Computed values

crystal & space group & theory & remark & computed band gap Eg [eV] & measured \\
\hline
K4NaCe3Se8 & #166 & r2SCAN+rVV10 & - & 0.00 & - \\
K2CaMgBi2 & #115 & DFT-HSE06 & - & 1.20 & - \\
K3MnCl7 & #127 & DFT-HSE06 & - & 2.08 & - \\
Rb2Ge3P3 & C2/m & DFT-HSE06 & - & 1.94 & - \\
V(BF4)2 & C2/m & DFT-HSE06 & - & 5.09 & - \\
SrCaI4 & P2/m & r2SCAN+rVV10 & - & 3.89 & - \\
Rb2MgH2F2 & I4/mmm & DFT-HSE06 & - & 4.56 & - \\
Ca3BiP & C2/m & DFT-HSE06 & - & 1.19 & - \\
CsCuBr3 (cesium tribromocuprate(II)) & #20 & DFT-HSE06 & - & 1.80 & band gap 1.8 eV (orthorhombic, face-sharing octahedral dimers, powder, 300 K, diffuse reflectance UV-Vis) \\
LiGaPaCl6 & #163 & DFT-HSE06 & - & 3.36 & - \\
U2Co3IrP4 & #115 & DFT-HSE06 & - & 0.00 & - \\
ZnVO3 & #2 & DFT-HSE06 & - & 2.74 & - \\
La3Cu4Ga2 & C2/m & DFT-r2SCAN & - & 0.00 & - \\
RbLu(SO4)2 & #13 & DFT-HSE06 & - & 7.97 & - \\
Tl2HoYSe4 & #10 & r2SCAN+rVV10 & 4f levels left out & 1.43 & - \\
VFe4 & #87 & DFT-r2SCAN & - & 0.00 & - \\
HgNp(PO4)2 & C2/m & DFT-r2SCAN & - & 1.93 & - \\
Ba2SrIr3O12 & #8 & DFT-HSE06 & - & 0.31 & - \\
BiGeF7 & #4 & DFT-HSE06 & - & 6.23 & - \\
AgZn2AlS4 & #121 & DFT-HSE06 & - & 3.09 & - \\
RbCrBr3 & #2 & DFT-HSE06 & - & 2.81 & - \\
La3Ni6Ga2 & Im-3m & DFT-r2SCAN & - & 0.00 & - \\
CoF3 (cobaltic fluoride) & #21 & DFT-HSE06 & - & 3.89 & - \\
PbBeSiO4 & #8 & DFT-r2SCAN & - & 4.49 & - \\